First-principles data

compound & symmetry & system & method & calculated band gap [eV] & expt. \\
\hline
GeSi$_{2}$N$_{4}$ & Pm, No. 6 & +1.5% biaxial (100) strain at constant perpendicular cell length & GFN1-xTB (tight binding) & 3.60 & - \\
ordered Cs$_{0.5}$Rb$_{0.5}$GeCl$_{3}$ & Pm, No. 6 & - & HSE & 4.66 & - \\
calcium iron hafnium oxide (CaFe$_{2}$HfO$_{6}$) & R32, No. 155 & - & r²SCAN & 0.00 & - \\
Co2OTe & P3m1 & - & GGA-PBE & 0.00 & - \\
calcium fluoride (CaF$_{2}$) & P4$_{2}$/mnm, No. 136 & ε$_{biax}$ = +3.6% in the (001) plane & HSE06@PBE & 8.83 & unstrained CaF2 (Fm-3m): band gap = 12.0 eV (298 K) \\
calcium lanthanum aluminum oxide (CaLaAlO$_{4}$) & I4mm, No. 107 & - & PBE0@PBE & 5.67 & - \\
Cu-In compound CuIn & R$\bar{3}$m, No. 166 & P = 5 GPa & GGA-PBE & 0.00 & - \\
platinum palladium nickel silicide (Pt$_{2}$PdNiSi$_{4}$) & Pm, No. 6 & P = 5 GPa & DFT-LDA & 0.00 & - \\
ZnGeP$_{2}$ & Pna2$_{1}$, No. 33 & - & PBE+U & 1.04 & ZnGeP2 (I-42d): band gap = 2.0 eV (single crystal, absorption edge and electroreflectance) \\
SnSb$_{2}$S$_{2}$Te$_{2}$ & - & two-dimensional structure, biaxially strained in plane by -0.5% & HSE06@PBE & 0.57 & - \\
SiPb & Fm$\bar{3}$m, No. 225 & - & GGA-PBE & 0.00 & - \\
InI & Cmcm & - & GGA-PBEsol & 0.87 & - \\
ordered Hf$_{0.8}$Ti$_{0.2}$B & Immm, No. 71 & using the Hf$_{4}$TiC$_{5}$ cell parameters & LAK & 0.00 & - \\
ordered Na$_{0.5}$Li$_{0.5}$S & P$\bar{6}$m2, No. 187 & - & PBEsol+D3(BJ) & 1.08 & - \\
Sn2HfTiO6 & Fm-3m & - & r²SCAN & 2.16 & - \\
h-BN & - & P = 1 GPa & GW (G0W0@PBE) & 4.92 & BN (hexagonal, P63/mmc) at ambient pressure: band gap = 6.4 eV (approximate) \\